DFT results

crystal & symmetry & case & functional & remark & calculated bandgap [eV] & lab value \\
\hline
Al$_5$As$_2$Sb$_3$ & I$\bar{4}$m2 & - & HSE06 hybrid DFT & - & 1.42 & - \\
Ta$_5$W$_3$ & P4/mmm & - & HSE06 hybrid DFT & - & 0.00 & - \\
NbRu$_3$ & I4/mmm & - & AM05 & - & 0.00 & NbRu3 (phase not stated): band gap 0 eV (a metal, no gap) \\
Ag$_2$CuIr$_3$Sc$_6$ & Immm & - & r2SCAN meta-GGA & - & 0.00 & - \\
Li$_2$S$_3$Si & Cc & - & DFT (PBEsol) & - & 3.10 & - \\
Ba$_2$O$_8$Re$_2$Sr & R$\bar{3}$m & - & HSE06 hybrid DFT & not the ground state & 2.06 & - \\
Zr3PdAl3Ge2 & P-62m & - & DFT (PBEsol) & - & 0.00 & - \\
GeSi4C4Sn & I-4 & - & HSE06 hybrid DFT & - & 1.72 & - \\
H$_6$Li$_2$Pt & Fm$\bar{3}$m & - & mBJ & - & 4.07 & - \\
Ga4Al4P3As5 & Cm & on the lattice of In4Al4P3As5 & PBE0 & - & 2.09 & - \\
cubic Hf$_3$N$_4$ & I$\bar{4}$3d & +1.5% uniaxial strain along [110] & GW (G0W0@r²SCAN) & - & 1.59 & unstrained Hf3N4 (I-43d): band gap 2.05 eV (soft X-ray absorption and emission spectroscopy) \\
Ba$_3$O$_8$SSc$_2$Zr & C2/m & - & HSE06 hybrid DFT & - & 0.00 & - \\
Ba$_3$Mg$_2$S$_6$Sr & Cm & - & HSE06 hybrid DFT & - & 3.15 & - \\
Hf$_2$N$_3$Na & P$\bar{3}$m1 & - & BLYP & - & 2.06 & - \\
Mo$_3$NiRu$_2$ & P$\bar{6}$m2 & - & r2SCAN meta-GGA & - & 0.00 & - \\
B2 AlTi & - & - & GW (G0W0@PBEsol) & - & 0.00 & AlTi (phase not stated): band gap 0 eV (metallic, no gap) \\
TiMoC & P31m & - & HSE12 & - & 0.00 & - \\
As$_3$In$_4$N & P3m1 & at 1.5 GPa & AM05 & - & 0.00 & - \\
Ba$_3$O$_2$P$_2$Se$_6$ & P$\bar{3}$m1 & - & HSE06 hybrid DFT & - & 1.96 & - \\
KBrF & I4/mmm & - & DD-RSH-CAM+SOC & - & 5.33 & - \\
Pb$_2$SeTe & R$\bar{3}$m & +1.5% biaxial strain in the (0001) plane & HISS+SOC & doubtful: the gap is so narrow that the bands may be crossed or inverted & 0.14 & unstrained PbSe0.5Te0.5 (alloy, Fm-3m): band gap 0.3 eV (300 K, optical gap) \\
AgF$_6$Ti & P$\bar{1}$ & - & mBEEF & - & 0.86 & - \\
Zn2Mg2SeTe3 & R3m & +1% uniaxial strain along [11-20] & HSE06 hybrid DFT & - & 2.36 & - \\
In$_2$NP & P3m1 & at 1.5 GPa & HSE06 hybrid DFT & - & 0.00 & - \\
S$_3$Te$_4$Zn$_7$ & Imm2 & +4.5% shear strain between [001] and [100] & DD-r²SCANH & - & 1.72 & - \\
Br$_2$Cl$_4$Cs$_2$Zr & C2/m & - & HSE06 hybrid DFT & - & 4.51 & - \\
CuIn$_2$Ir & Pmmm & - & HSE06 hybrid DFT & - & 0.00 & - \\
AsAuHLa & P3m1 & - & DD-r²SCANH & - & 0.93 & - \\
Cd$_2$Mg$_2$S$_3$Se & Pmm2 & - & mBJ & - & 3.07 & - \\
WMo3N4 & P3m1 & - & DFT (PBEsol) & - & 0.00 & - \\
AlBN$_2$ & P3m1 & - & HSEsol & - & 5.35 & - \\
CaPd3Au2 & P6/mmm & - & MS-B86bl & - & 0.00 & - \\